DFT results

We ran DFT-r2SCAN on In₂NP in P3m1, trigonal and found that its lowest optical phonon frequency at Γ (imaginary shown as negative) is 42.59 cm^-1.
We ran HSEsol on In₂AuAg in Amm2, orthorhombic (on the lattice of AgZnIn2) and found that its calculated energy band gap is 0.00 eV.
When BaS₂ in I4/mcm, tetragonal (+1% biaxial strain in the (001) plane) is calculated with DFT-r2SCAN, the elastic strain energy is 1.461 meV atom⁻¹ and the direction-averaged in-plane stress σ_ip (positive for tension) is 0.935 GPa.
We ran PET-OMat-S (machine-learned potential) on CdPdPt in C2/m, monoclinic (remark: without LO-TO splitting) and found that its highest Γ-point phonon frequency is 183 cm^-1.
We ran DFT-HSE06 on InMgCa in P4/nmm, tetragonal (at 1 GPa) and found that its volume is 27.5 A^3/atom.
We ran DFT-r2SCAN on ordered Hf₁.₅Ti₀.₅Pd in P4mm, tetragonal (-0.8% biaxial strain in the (001) plane) (remark: without LO-TO splitting) and found that its highest Γ-point phonon frequency is 258 cm^-1.
When A15 V3Ge in Pm-3n is calculated with HSE12s, the volume is 13.1 A^3/atom. Experimentally, it has a volume of 13.65 Å³/atom (diffraction).
When AlZn₂Au₃ in Cmmm, orthorhombic is calculated with DFT-PBEsol, the calculated energy band gap is 0.00 eV.